{"compound": "Ge5Sn7", "space_group": "P3m1", "method": "GFN1-xTB (tight binding)", "Voigt–Reuss–Hill shear modulus [GPa]": 13.09, "Hill Young's modulus EH [GPa]": 36.47, "elastic stiffness coefficient c11 [GPa]": 66.52, "elastic stiffness coefficient c12 [GPa]": 51.31, "elastic stiffness coefficient c13 [GPa]": 44.58, "elastic stiffness coefficient c33 [GPa]": 104.5}
{"compound": "Al2TaNbO8", "space_group": "Cm", "system": "-2% biaxial strain in the (010) plane", "method": "MACE-MPA-0 (machine-learned potential)", "strain-induced change in total energy [meV/atom]": 10.21, "mean in-plane stress σ∥ (positive = tensile) [GPa]": -6.933}
{"compound": "HfSi5Ge6", "space_group": "P3m1", "method": "PBE", "remark": "doubtful: the gap is so narrow that the bands may be crossed or inverted", "calculated direct gap Eg,dir [eV]": 0.485}
{"compound": "In4S3Se3", "space_group": "R32", "system": "-2.4% biaxial strain in the (10-10) plane", "method": "r²SCANh", "remark": "doubtful: the step to a band edge, which was taken from another method's bands, may not hold here", "calculated band gap [eV]": 0.5}
{"compound": "demicheleite-(Cl) (BiSCl)", "method": "LDA", "volume [Å3/atom]": 24, "experimental value": "volume 25.33 Å³/atom (diffraction)"}
{"compound": "Sc2InGaO6", "space_group": "Cm", "method": "HSE06", "calculated direct gap Eg,dir [eV]": 4.735}
{"compound": "AuCo4GaS8", "space_group": "F-43m", "method": "PBE", "mh* (harmonic average over directions) [m_e]": 2.563, "Voigt–Reuss–Hill shear modulus [GPa]": 49.93, "Hill Young's modulus EH [GPa]": 129.9, "elastic stiffness coefficient c11 [GPa]": 164.5, "elastic stiffness coefficient c12 [GPa]": 81.03}
{"compound": "rutile SnO2", "space_group": "P42/mnm", "system": "-0.75% uniaxial strain along [001]", "method": "CHGNet 0.3.0+D3(BJ) (machine-learned potential)", "remark": "without LO-TO splitting", "highest optical phonon frequency at Γ [cm^-1]": 647, "experimental value": "unstrained SnO2 (rutile, P42/mnm): highest zone-centre phonon 779.5 cm⁻¹ (powder, 80 K, Raman spectroscopy)"}
{"compound": "PdPtP", "space_group": "P-62m", "system": "on the lattice of PdNiP", "method": "PBEsol", "average nearest-neighbor distance ⟨dNN⟩ [Å]": 2.311, "Pt-site bond length averaged over the 12 nearest neighbours [Å]": 2.590}
{"compound": "Ga3AlO6", "space_group": "Cm", "system": "+3% biaxial strain in the (001) plane", "method": "PET-OMat-S (machine-learned potential)", "volume [Å3/atom]": 11}
{"compound": "MnFe3", "space_group": "P4/mmm", "method": "LDA", "volume [Å3/atom]": 10}
{"compound": "GeBi3SbTe7", "space_group": "P3m1", "method": "rVV10", "mh* (harmonic average over directions) [m_e]": 0.087, "Voigt–Reuss–Hill shear modulus [GPa]": 21.94, "Hill Young's modulus EH [GPa]": 54.71, "elastic stiffness coefficient c11 [GPa]": 72.04, "elastic stiffness coefficient c12 [GPa]": 18.06}
{"compound": "W3MoSe12", "space_group": "P4mm", "method": "WC", "remark": "doubtful: it includes the strain energy of another functional's geometry", "ΔEf [eV per atom]": 0.2}
{"compound": "Cd2ZnS3", "space_group": "P3m1", "method": "Stillinger-Weber (force field)", "elastic stiffness coefficient c44 [GPa]": 34.89, "Voigt-Reuss-Hill Poisson ratio ν_VRH": 0.269, "longitudinal wave velocity of the polycrystalline aggregate [km s⁻¹]": 5.227, "transverse sound velocity vt of the polycrystalline aggregate [km s⁻¹]": 2.937, "Debye temperature ΘD from the average sound velocity [K]": 342.2}
{"compound": "V2NiS5", "system": "2D sheet, on the lattice of Ta2NiS5", "method": "PBE", "average nearest-neighbor distance ⟨dNN⟩ [Å]": 2.287, "thickness t measured between outermost atomic centres [Å]": 3.739, "V-site bond length averaged over the 8 nearest neighbours [Å]": 2.483}
{"compound": "SrCrGe3O9", "space_group": "Cc", "method": "PBE+U", "ΔEf [eV per atom]": -2.3}
{"compound": "LiAgF2", "space_group": "P63/mmc", "method": "PBEsol", "calculated direct gap Eg,dir [eV]": 2.001}
{"compound": "Cd3SSeTe", "space_group": "P3m1", "system": "+3% biaxial strain in the (0001) plane", "method": "PBEsol", "volume [Å3/atom]": 30}
{"compound": "HgZn5SeTe5", "space_group": "P3m1", "method": "PBEsol", "density [g cm⁻³]": 6.151, "average nearest-neighbor distance ⟨dNN⟩ [Å]": 2.602, "lattice parameter a [Å]": 4.278, "cell length c [Å]": 21.20, "Hg-site bond length averaged over the 4 nearest neighbours [Å]": 2.759}
{"compound": "MgCdSiGeO6", "space_group": "R3", "system": "+2.25% biaxial strain in the (0001) plane", "method": "PBE", "strain-induced change in total energy [meV/atom]": 13.33, "mean in-plane stress σ∥ (positive = tensile) [GPa]": 9.172}
{"compound": "ZrTiO4", "space_group": "I-4m2", "system": "+3% biaxial strain in the (001) plane", "method": "rigid-ion Morse (force field)", "strain-induced change in total energy [meV/atom]": 27.69, "mean in-plane stress σ∥ (positive = tensile) [GPa]": 10.99}
{"compound": "GeSi3O8", "space_group": "C2/m", "method": "HSE06@PBE", "calculated direct gap Eg,dir [eV]": 6.058}
{"compound": "GaN", "space_group": "F-43m", "system": "on the lattice of FeN", "method": "LDA", "calculated band gap [eV]": 3.2, "experimental value": "unstrained GaN (P63mc): band gap 3.39 eV (300 K)"}
{"compound": "TiCrS3", "space_group": "R3c", "method": "PBE", "volume [Å3/atom]": 17}
{"compound": "LiCaCrF6", "space_group": "P-31c", "system": "+6.75% shear strain between [1-100] and [0001]", "method": "PBEsol", "calculated band gap [eV]": 2.3}
{"compound": "ScAlO3", "space_group": "P3m1", "system": "at 10 GPa", "method": "B3PW91", "calculated band gap [eV]": 6.1}
{"compound": "Ba2NbSnO6", "space_group": "P4/mmm", "system": "at 5 GPa", "method": "PBE", "(V − V0)/V0 [%]": -4.344}
{"compound": "TaMoSe4", "system": "sheet", "method": "PW91", "N(E) within ~0.2 eV of EF [states/eV per atom]": 0.599}
{"compound": "SrMn2O3", "space_group": "Cmmm", "method": "CHGNet 0.3.0 (machine-learned potential)", "lowest ω_opt(Γ) (< 0 if imaginary) [cm^-1]": -87.79}
{"compound": "Cd4Se3Te", "space_group": "P3m1", "system": "+2.4% biaxial strain in the (0001) plane", "method": "LDA", "calculated direct gap Eg,dir [eV]": 0.182}
{"compound": "cementite (Fe3C)", "system": "+2% uniaxial strain along [001]", "method": "PBE", "longest C bond length in the first coordination shell [Å]": 2.014, "mean lateral strain ε_lat [%]": -0.593}
{"compound": "antifluorite Mg2Si", "method": "vdW-DF-cx", "Voigt-Reuss-Hill Poisson ratio ν_VRH": 0.188, "longitudinal wave velocity of the polycrystalline aggregate [km s⁻¹]": 7.852, "transverse sound velocity vt of the polycrystalline aggregate [km s⁻¹]": 4.869, "Debye temperature ΘD from the average sound velocity [K]": 572.6, "experimental value": "Poisson's ratio 0.18, Debye temperature 570 K (from elastic constants, resonant ultrasound)"}